Simulation summary

r²SCAN gives KCuCdS2 (space group No. 119) (remark: without LO-TO splitting) a maximum zone-center phonon frequency (no LO-TO splitting) of 272 cm^-1.
r²SCAN gives potassium tungstate (space group No. 12) (remark: without LO-TO splitting) a maximum zone-center phonon frequency (no LO-TO splitting) of 942 cm^-1. As measured, K2WO4 (C2/m) has a highest zone-centre phonon of 927 cm⁻¹ (powder, Raman spectroscopy).
r2SCAN+rVV10 predicts that Li4Ge4Te3Se3 (space group Cm) (remark: without LO-TO splitting) has a maximum zone-center phonon frequency (no LO-TO splitting) of 390 cm^-1.
r2SCAN+rVV10 predicts that Rb4CaSb2 (space group R-3m) (remark: without LO-TO splitting) has a maximum zone-center phonon frequency (no LO-TO splitting) of 256 cm^-1.
r2SCAN+rVV10 gives KBC4N4 (space group I41/a) (remark: without LO-TO splitting) a maximum zone-center phonon frequency (no LO-TO splitting) of 2299 cm^-1.
r²SCAN predicts that Na3TlF6 (space group R3) (remark: without LO-TO splitting) has a maximum zone-center phonon frequency (no LO-TO splitting) of 450 cm^-1.
r2SCAN+rVV10 gives Na3PaTe4 (space group No. 217) (remark: without LO-TO splitting) a maximum zone-center phonon frequency (no LO-TO splitting) of 161 cm^-1.
r²SCAN gives KWSe2 (space group No. 2) (remark: without LO-TO splitting) a maximum zone-center phonon frequency (no LO-TO splitting) of 298 cm^-1.
HSE gives calcium thiocyanate (space group No. 15) (remark: without LO-TO splitting) a maximum zone-center phonon frequency (no LO-TO splitting) of 2132 cm^-1.
r2SCAN+rVV10 gives KScSe2 (space group No. 166) (remark: without LO-TO splitting) a maximum zone-center phonon frequency (no LO-TO splitting) of 283 cm^-1.
r2SCAN+rVV10 predicts that lithium chlorite (space group No. 138) (remark: without LO-TO splitting) has a maximum zone-center phonon frequency (no LO-TO splitting) of 842 cm^-1.
r²SCAN gives BiSbS2I2 (space group No. 31) (remark: without LO-TO splitting) a maximum zone-center phonon frequency (no LO-TO splitting) of 327 cm^-1.
r2SCAN+rVV10 gives SnI2 (space group Pnma) (remark: without LO-TO splitting) a maximum zone-center phonon frequency (no LO-TO splitting) of 148 cm^-1.
r2SCAN+D4 gives Au(NH3)Br (space group No. 11) (remark: without LO-TO splitting) a maximum zone-center phonon frequency (no LO-TO splitting) of 3542 cm^-1.
r2SCAN+rVV10 gives Ti2O3(C2O4) (space group No. 12) (remark: without LO-TO splitting) a maximum zone-center phonon frequency (no LO-TO splitting) of 1705 cm^-1.
r2SCAN+rVV10 predicts that NaAlGeSe4 (space group No. 23) (remark: without LO-TO splitting) has a maximum zone-center phonon frequency (no LO-TO splitting) of 399 cm^-1.
r2SCAN+rVV10 predicts that CsAuP (space group No. 12) (remark: without LO-TO splitting) has a maximum zone-center phonon frequency (no LO-TO splitting) of 394 cm^-1.
r²SCAN predicts that PmTaO4 (space group No. 15) (remark: without LO-TO splitting) has a maximum zone-center phonon frequency (no LO-TO splitting) of 817 cm^-1.
r²SCAN gives Li3NbO4 (space group Pmn21) (remark: without LO-TO splitting) a maximum zone-center phonon frequency (no LO-TO splitting) of 826 cm^-1.
r2SCAN+rVV10 predicts that NaGeSbTe3 (space group P3m1) (remark: without LO-TO splitting) has a maximum zone-center phonon frequency (no LO-TO splitting) of 175 cm^-1.
r2SCAN+rVV10 predicts that Cs2Ge2Br3Cl3 (space group No. 156) (remark: without LO-TO splitting) has a maximum zone-center phonon frequency (no LO-TO splitting) of 267 cm^-1.
r2SCAN+rVV10 predicts that strontium iodide (space group No. 225) (remark: without LO-TO splitting) has a maximum zone-center phonon frequency (no LO-TO splitting) of 90 cm^-1.
r2SCAN+rVV10 predicts that Li2TiP2 (space group No. 122) (remark: without LO-TO splitting) has a maximum zone-center phonon frequency (no LO-TO splitting) of 390 cm^-1.
r2SCAN+rVV10 predicts that PbSnCl4 (space group P21/m) (remark: without LO-TO splitting) has a maximum zone-center phonon frequency (no LO-TO splitting) of 240 cm^-1.
r²SCAN predicts that K2Nb2Si3O12 (space group P213) (remark: without LO-TO splitting) has a maximum zone-center phonon frequency (no LO-TO splitting) of 1130 cm^-1.
r²SCAN gives NaAuTe (space group No. 62) (remark: without LO-TO splitting) a maximum zone-center phonon frequency (no LO-TO splitting) of 199 cm^-1.
r2SCAN+rVV10 predicts that LaAg(IO3)4 (space group Cc) (remark: without LO-TO splitting) has a maximum zone-center phonon frequency (no LO-TO splitting) of 838 cm^-1.
r²SCAN gives pyrochlore Sm2Hf2O7 (remark: without LO-TO splitting) a maximum zone-center phonon frequency (no LO-TO splitting) of 784 cm^-1.
r²SCAN predicts that calcium magnesium tungstate (space group No. 146) (remark: without LO-TO splitting) has a maximum zone-center phonon frequency (no LO-TO splitting) of 850 cm^-1. Measurements on Ca2MgWO6 (P21/c) find a highest zone-centre phonon of 836 cm⁻¹ (powder, Raman).
GGA-PBEsol gives Cu2CoRhO4 (space group C2/m) (remark: without LO-TO splitting) a maximum zone-center phonon frequency (no LO-TO splitting) of 684 cm^-1.
r2SCAN+rVV10 predicts that NaAlS2 (space group Cc) (remark: without LO-TO splitting) has a maximum zone-center phonon frequency (no LO-TO splitting) of 526 cm^-1.
HSE gives LiMgAsO4 (space group No. 62) (remark: without LO-TO splitting) a maximum zone-center phonon frequency (no LO-TO splitting) of 923 cm^-1.